Simulation summary

## Ba2SbTaS6 (R-3)
PET-OMat-S (machine-learned potential) results
remark: without LO-TO splitting
maximum zone-center phonon frequency (no LO-TO splitting): 384 1/cm

## Pb2SSe (P4/mmm)
DFT-r2SCAN results
remark: without LO-TO splitting
maximum zone-center phonon frequency (no LO-TO splitting): 88 1/cm

## CdSiNSb (P3m1)
DFT-r2SCAN results
remark: without LO-TO splitting
maximum zone-center phonon frequency (no LO-TO splitting): 882 1/cm

## SiGe (R3m), +0.5% biaxial strain in the (0001) plane
DFT-r2SCAN results
remark: without LO-TO splitting
maximum zone-center phonon frequency (no LO-TO splitting): 464 1/cm
observed: Si0.5Ge0.5 (diamond-type random alloy, Fd-3m): highest zone-centre phonon 490 cm⁻¹ (film, 300 K, Raman scattering)

## CuInSn2O6 (Amm2)
SevenNet-0 (machine-learned potential) results
remark: without LO-TO splitting
maximum zone-center phonon frequency (no LO-TO splitting): 745 1/cm

## Sr3CaSe4 (Cmmm)
DFT-PBE results
remark: without LO-TO splitting
maximum zone-center phonon frequency (no LO-TO splitting): 193 1/cm

## CuPt-ordered InGaP2
PET-OMat-S+D3(BJ) (machine-learned potential) results
remark: without LO-TO splitting
maximum zone-center phonon frequency (no LO-TO splitting): 354 1/cm
observed: InGaP2 (alloy, F-43m): highest zone-centre phonon 372 cm⁻¹ (infrared transmission)

## dicalcium nitride hydride (Ca2NH) (P-3m1), ε_[0001] = -1%, uniaxial
DFT-PBEsol results
remark: without LO-TO splitting
maximum zone-center phonon frequency (no LO-TO splitting): 776 1/cm

## gallium sesquisulfide (Ga2S3) (R-3)
DFT-PBE results
remark: without LO-TO splitting
maximum zone-center phonon frequency (no LO-TO splitting): 326 1/cm
observed: Ga2S3 (Cc): highest zone-centre phonon 411 cm⁻¹ (powder, infrared spectroscopy)

## HfWN2 (P3m1)
DFT-PBEsol results
remark: without LO-TO splitting
maximum zone-center phonon frequency (no LO-TO splitting): 680 1/cm

## HgZnS2 (P3m1)
DFT-PBEsol results
remark: without LO-TO splitting
maximum zone-center phonon frequency (no LO-TO splitting): 331 1/cm

## TlRbAu2O4 (Amm2)
MACE-MPA-0+D3(BJ) (machine-learned potential) results
remark: doubtful: it relaxed to a cell whose proportions differ from the given one's by over 8%; without LO-TO splitting
maximum zone-center phonon frequency (no LO-TO splitting): 561 1/cm

## YBi2Pb (P4/mmm)
BLYP results
remark: doubtful: it relaxed to a cell whose proportions differ from the given one's by over 8%; without LO-TO splitting
maximum zone-center phonon frequency (no LO-TO splitting): 80 1/cm

## Sr2ZrRuO6 (I4/m)
SevenNet-0 (machine-learned potential) results
remark: without LO-TO splitting
maximum zone-center phonon frequency (no LO-TO splitting): 748 1/cm

## Cd2SbCl (R3m)
PBE+D3(BJ) results
remark: without LO-TO splitting
maximum zone-center phonon frequency (no LO-TO splitting): 179 1/cm

## Si3C (R3m)
DFT-PBEsol results
remark: doubtful: the k-mesh, or the interpolation on it, may be too coarse; without LO-TO splitting
maximum zone-center phonon frequency (no LO-TO splitting): 706 1/cm